Simulation summary

Within PBE+D3, a (1 1 0)-oriented surface of thortveitite-type Cd<sub>2</sub>As<sub>2</sub>O<sub>7</sub> (space group C2/m) (16.4 Å film) is found to have a computed bandgap energy of 1.86 eV.

Within PBEsol, In1 Sb1 is found to have a formation energy per atom of -0.07 eV/atom. In experiments on it, the formation enthalpy is -30.5 kJ/mol.

Within rVV10, the Li<sub>C</sub> defect (site 1 of 2) in 2H graphite (C) (1 in 48) (remark: doubtful: the moment doesn't fit the electron count, so bands are partly filled on this k-mesh) is found to have a cell spin magnetic moment of 1.289 μB and a largest single-site spin moment (m<sub>max</sub>) of 0.171 μB.

The S<sub>Cl</sub> defect in As1 Cl1 Mg2 (space group P3m1) (under -1.2% of biaxial strain in the (0001) plane (on the ordered crystal's own axes), 1 in 9) was studied in PBEsol, where its lattice parameter a equals 3.984 angstrom, its c lattice constant equals 6.571 angstrom, its average distance from the dopant atom to the nearest neighboring atom equals 2.408 angstrom and its atomic volume change ΔΩ/Ω<sub>0</sub> equals 0.489 %.

Within HSE06, an isolated sheet of Se4 Sn1 Ti1 (remark: doubtful: this k-mesh is coarse for a metal) is found to have a work function Φ of 5.92 eV.

A (0 0 1)-oriented surface of Al1 Ru1 (space group P2<sub>1</sub>3) (4.8 Å film) was studied in optB88-vdW, where its density of electronic states g(E) within roughly 0.2 eV on either side of the Fermi level equals 1.239 states/eV per atom.

Within LDA, a (1 1 1)-oriented surface of Au3 Li1 (space group Pm-3m) (4.6 Å film) is found to have a computed bandgap energy of 0.00 eV.

Within LDA, a (11-20)-oriented surface of ordered In<sub>0.5</sub>Ga<sub>0.5</sub>Sb (space group P3m1) (8.9 Å film) is found to have a computed bandgap energy of 0.90 eV. Experiment gives bulk In0.5Ga0.5Sb (alloy, F-43m) a band gap of 0.34 eV.

Within PBE, Fe1 Mo2 (space group Fmmm) is found to have a net magnetic moment μ of 0.71 μB per atom.

Within PBE, HfNbS4 (space group P-3m1) is found to have a density of electronic states g(E) within roughly 0.4 eV on either side of the Fermi level of 0.341 states/eV per atom.

Al4 As1 P1 Sb2 (space group P-42m) was studied in PBEsol0 (remark: doubtful: it includes the strain energy of another functional's geometry), where its mixing energy relative to Al<sub>4</sub>As<sub>3</sub>P and Al<sub>4</sub>Sb<sub>3</sub>P in the P-43m structure equals 20.20 meV/atom.

A (1 1 0)-oriented surface of CsCl-type MgPd (space group Pm-3m) (9.0 Å film) was studied in LDA (VWN), where its density of electronic states g(E) within roughly 0.2 eV on either side of the Fermi level equals 0.423 states/eV per atom.

Within rVV10, an isolated sheet of 1T-HfS<sub>2</sub> (space group P-3m1) (3 layers) is found to have an EA of 5.27 eV.

The (11-20) surface of AlBiO3 (space group R-3) (10.1 Å film) was studied in HSE03, where its IP equals 6.58 eV.

Within PBEsol, a (1 0 0)-oriented surface of As1 Nb1 P1 Ta1 (space group Imm2) (8.4 Å film) is found to have a work function Φ of 4.79 eV.

RuAl2 (space group I4/mmm) was studied in r²SCAN, where its lattice parameter a equals 3.123 angstrom, its c lattice constant equals 8.433 angstrom, its crystal density equals 6.262 g/cc, its ⟨d<sub>NN</sub>⟩ equals 2.584 angstrom and its min. internuclear distance equals 2.584 angstrom. When RuAl2 (Fddd) is measured, the density is 6.206 g/cm³ (X-ray).

Within optB88-vdW, the P<sub>S</sub> defect in Janus SnSSe (space group P3m1) (1 in 9) is found to have a computed widest gap in the density of states around E<sub>F</sub> of 0.548 eV and a computed energy gap between occupied and unoccupied states of 0.000 eV. When SnSSe (alloy, P-3m1) is measured, the band gap is 1.59 eV (nanostructure, diffuse reflectance).

A (0 0 1)-oriented surface of pyrite-type GeO<sub>2</sub> (7.1 Å film) was studied in HSE06@PBE, where its computed minimum direct band gap equals 3.084 eV. When bulk GeO2 (rutile, P42/mnm) is measured, the optical gap is 5.35 eV (direct-allowed transition).

Within PBEsol, a (10-10)-oriented surface of Al2 Zn1 (space group P-3m1) (12.1 Å film) is found to have a computed bandgap energy of 0.00 eV.

B6 Ba1 Li2 S12 Sr1 (space group P1) was studied in PBE (remark: doubtful), where its hole effective mass (harmonic mean over directions) equals 1.787 m_e.

The neutral V<sub>Ni</sub> defect in niccolite (NiAs) (32-atom cell, Ni-rich) was studied in LDA, where its formation energy E<sub>f</sub> equals 0.85 eV.

Within PBE, a (0 0 1)-oriented surface of Pd (7.8 Å film) is found to have a work function Φ of 5.08 eV. When Pd (fcc, Fm-3m) is measured, the work function is 5.12 eV.

A neutral Ge vacancy (site 5 of 8) in Ge8S2Se3Te3 (space group Pm) (32-atom cell) was studied in rVV10, where its avg. 1NN radial relaxation around the defect (+ outward, − inward) equals 0.386 angstrom and its largest displacement of a host atom equals 1.117 angstrom.

Within PBE+D3(BJ), an isolated sheet of Mo2 Re1 S8 W1 (space group Pm) (2 layers) is found to have a density of electronic states g(E) within roughly 0.2 eV on either side of the Fermi level of 0.436 states/eV per atom.